1. CsKMnH₆ [F4̄3m]: SCAN computed band gap 3.5 eV
2. HfTiBr₅Cl₃ [P1], under biaxial strain of +1.5% in the (001) plane: PBE+D3(BJ) volume 30 Å³/atom
3. HfZrMo₄N₆ [P312], under biaxial strain of +0.5% in the (0001) plane: GGA-PBE computed band gap 0.0 eV
4. MgGe2TiO5 [P3m1], on the lattice of MgGe2HfO5: optB88-vdW+U computed smallest direct gap 0.233 eV
5. Ga₂SeS, sheet, uniaxial Δa/a_0 = +2%, with a the shortest lattice vector: GGA-PBE (remark: doubtful) electron affinity 4.0 eV
6. Ba2YCu3O8 [P4/mmm], -2% biaxial strain in the (001) plane: GGA-PBE (remark: doubtful) energy relative to the unstrained cell 10.12 meV/atom
7. CsSnBrI2 perovskite [P4/mmm], -1.5% biaxial strain in the (001) plane: r²SCAN lattice constant a 6.169 Å, lattice constant c 5.847 Å, density 4.367 g/cm³, mean distance to the nearest neighbour 3.253 Å, shortest distance from I to its first shell of neighbours 3.085 Å, longest distance from I to its first shell of neighbours 3.085 Å
8. CoCuTe₄ [P2₁/c], under biaxial strain of -1.5% in the (001) plane: GGA-PBEsol longest distance from Cu to its first shell of neighbours 2.737 Å, strain normal to the (001) plane 0.971 %
9. B1 ScS: GGA-PBE density of states within about 0.2 eV of the Fermi level 0.514 states/eV per atom, mean Fermi velocity 7.451 10⁵ m/s
10. Sn2STe [R-3m]: PW91 volume 28 Å³/atom
11. Zr3NiSi4 [Pm]: GGA-PBE density of states within about 0.2 eV of the Fermi level 0.517 states/eV per atom
12. Zr₃Si₃N₈ [R3̄m]: GGA-PBEsol computed smallest direct gap 1.475 eV
13. Pd₂SnSi [Pmn2₁]: r²SCAN density 8.735 g/cm³, mean distance to the nearest neighbour 2.540 Å, lattice constant a 3.498 Å, lattice constant b 6.226 Å, lattice constant c 6.278 Å, mean distance from the Pd site to its 9 nearest neighbours 2.727 Å
14. Hg₆SeS₂Te₃ [P31m]: Stillinger-Weber (force field) (remark: without LO-TO splitting) top optical phonon 325 cm-1
15. Pt2ZrS5Se [P3m1]: PBE+D3(BJ) energy of formation -0.8 eV/atom
16. TaNbN₂ [P6̄]: MACE-MPA-0 (machine-learned potential) (remark: without LO-TO splitting) top optical phonon 550 cm-1
17. Ge2N2O [Imm2]: GGA-PBE hole mass (harmonic mean over directions) 1.375 m_e
18. AgAu2N [P4/mmm], -0.5% biaxial strain in the (001) plane: GGA-PBE mean in-plane stress, positive in tension -1.235 GPa
19. In₃P₂As [Imm2]: GFN1-xTB (tight binding) lowest optical phonon at the zone centre (negative if imaginary) 39.73 cm⁻¹
20. ilmenite-type ZnSnO3 [R-3]: GGA-PBE computed smallest direct gap 1.613 eV; vs experimental value: band gap = 3.7 eV (powder, optical absorption)
21. VMoCl₆ [P3̄1m], under biaxial strain of -1% in the (101̄0) plane: LDA density of states within about 0.2 eV of the Fermi level 2.286 states/eV per atom, largest spin moment on one atom 0.000 μB
22. double perovskite Ba₂YNbO₆: GGA-PBEsol shear modulus (Hill average) 82.14 GPa, Young's modulus (Hill average) 208.1 GPa, elastic constant C11 299.4 GPa, elastic constant C12 73.06 GPa, elastic constant C44 66.14 GPa; vs experimental value: Young's modulus = 217 GPa (nanoindentation)
23. Lu₂RuFeSi₂ [P4̄m2]: PET-OMat-S (machine-learned potential) shear modulus (Hill average) 57.82 GPa, Young's modulus (Hill average) 146.2 GPa, elastic constant C11 186.0 GPa, elastic constant C12 63.60 GPa, elastic constant C13 71.77 GPa, elastic constant C33 148.6 GPa
24. SrSn₂ [P6/mmm]: GGA-PBEsol (remark: without LO-TO splitting) top optical phonon 152 cm-1